We ran PBE on the (100) surface of InGaAl2N4 [I-4] (6.9 Å film) and found that its average nearest-neighbor distance is 1.875 Å, its height difference between the highest and lowest nuclei in the film is 6.072 Å and its minimum atomic pair distance r_min is 1.489 Å.
We ran PBE on RhLiF₆ [R-3] and found that its cell length a is 5.195 Å and its c-axis lattice parameter is 13.61 Å. As measured, it has a = 5.02, c = 13.559 Å (299 K, synchrotron powder XRD).